According to HISS, monoclinic Pb$_{2}$ZrTiO$_{6}$ (PZT 50/50) (Cm, monoclinic) (-1.5% biaxial strain in the (010) plane) has a calculated band gap of 4.20 eV.

In experiments on PtO2 (P-3m1), the band gap is 1.3 eV (film, optical). At the GW (G0W0 from r2SCAN) level, hexagonal PtO$_{2}$ (platinum dioxide) (P6$_{3}$mc, hexagonal) shows a calculated band gap of 2.81 eV.

At the rVV10 level, trigonal In$_{2}$Ga$_{2}$S$_{3}$Se (P3m1, trigonal) (at 3 GPa) shows a calculated band gap of 0.56 eV.

At the HSEsol level, orthorhombic Al$_{4}$PAs$_{3}$ (Amm2, orthorhombic) shows a calculated band gap of 1.89 eV.

At the HSE12s+SOC level, YTiAl (P4/nmm) (on the lattice of YHfAl) shows a calculated band gap of 0.00 eV.

According to HSE06, tetragonal PbTiSe$_{3}$ (P4mm, tetragonal) has a calculated band gap of 0.73 eV.

According to HSE06, monoclinic Sr$_{4}$Se$_{2}$BrCl$_{3}$ (Cm, monoclinic) has a calculated band gap of 4.48 eV.

When MoRh (phase not stated) is measured, the band gap is 0 eV (a metal, no gap). According to vdW-DF3-opt1, B19 MoRh (Pmma, orthorhombic) has a calculated band gap of 0.00 eV.